Simulation summary

Ti5W3C4 in R3m, (0001) biaxial strain, ε = +1% by PBEsol => density of states within about 0.4 eV of the Fermi level 0.673 states/eV per atom, energy relative to the unstrained cell 3.050 meV/atom, mean in-plane stress, positive in tension 3.854 GPa
Hf5ZrN6 in P-6m2, -1% biaxial strain in the (0001) plane by LAK => density of states within about 0.4 eV of the Fermi level 0.236 states/eV per atom
MoReS3Se in P3m1, (0001) biaxial strain, ε = +2.4% by PBE (remark: doubtful) => density of states within about 0.4 eV of the Fermi level 0.473 states/eV per atom, spin polarisation near the Fermi level 19.24 %
L10 FePd, FM by LDA => density of states within about 0.4 eV of the Fermi level 0.775 states/eV per atom, spin polarisation near the Fermi level -48.00 %, largest spin moment on one atom 2.790 μB [measured: FePd (P4/mmm): ordered moment = 3.01 μB (for Fe, extrapolated from room temperature to 0 K, by neutron diffraction)]